Within HSE06, anatase titanium dioxide [No. 141] (-0.8% strain applied along the [001] axis) is found to have a V/N of 11.3 Å³/atom. Measurements on unstrained TiO2 (I41/amd) find a volume of 11.37 Å³/atom (298 K, diffraction).
Within PBEsol, InTaO$_4$ (indium tantalate) [No. 65] (+2% strain applied along the [100] axis) is found to have a frequency of the lowest Γ-point optical mode (negative values denote imaginary frequencies) of 75.42 cm-1, an average lattice thermal conductivity at room temperature of 18.05 W/(m K) and a directionally averaged lattice thermal conductivity at room temperature without isotope scattering of 18.08 W/(m K).